GaAl3N4 (space group P3m1) by DFT (PBEsol) => lattice constant a 3.130 Å, lattice constant c 10.08 Å, density 4.013 g/cm³, mean distance to the nearest neighbour 1.902 Å, shortest distance from Ga to its first shell of neighbours 1.925 Å, longest distance from Ga to its first shell of neighbours 1.964 Å
PdPt3GeSi3 (space group Pm), under an applied pressure of 5 GPa by DFT (PBEsol) => lattice constant a 5.564 Å, lattice constant b 3.572 Å, lattice constant c 5.933 Å, density 11.95 g/cm³, mean distance to the nearest neighbour 2.422 Å, mean distance from the Pd site to its 10 nearest neighbours 2.648 Å
ZrNb3CN3 (space group Pm), -1.2% (001) biaxial strain by DFT (PBEsol) => lattice constant a 5.194 Å, lattice constant b 2.993 Å, lattice constant c 5.496 Å, density 8.239 g/cm³, mean distance to the nearest neighbour 2.185 Å, shortest distance from Zr to its first shell of neighbours 2.238 Å
PtCoO2 (space group R-3m), at 4.5 GPa by DFT (PBEsol) => lattice constant a 2.788 Å, lattice constant c 17.68 Å, density 11.97 g/cm³, mean distance to the nearest neighbour 1.903 Å, shortest distance from Co to its first shell of neighbours 1.877 Å, longest distance from Co to its first shell of neighbours 1.877 Å [observed: PtCoO2 (delafossite, R-3m) at ambient pressure: a = 2.823, c = 17.808 Å (hexagonal setting, powder XRD)]
wurtzite ZnSe (space group P63mc) by DFT (PBEsol) => lattice constant a 3.981 Å, lattice constant c 6.543 Å, density 5.337 g/cm³, mean distance to the nearest neighbour 2.442 Å [observed: a = 3.98, c = 6.53 Å (wurtzite), density = 5.26 g/cm³ (wurtzite, 300 K)]
ZnSnSSe (space group P-6m2), under an applied pressure of 4 GPa by rev-vdW-DF2 => lattice constant a 3.786 Å, lattice constant c 16.06 Å, density 4.918 g/cm³, mean distance to the nearest neighbour 2.463 Å
PtFe6Mn (space group P4/mmm) by DFT (PBEsol) => lattice constant a 4.037 Å, lattice constant c 5.748 Å, density 10.37 g/cm³, mean distance to the nearest neighbour 2.457 Å
NiSrF4 (space group Cmc2_1) by PBE+U => lattice constant a 4.025 Å, lattice constant b 14.68 Å, lattice constant c 5.673 Å [observed: a = 3.935, b = 14.435, c = 5.653 Å (X-ray diffraction, on the paper's own axes)]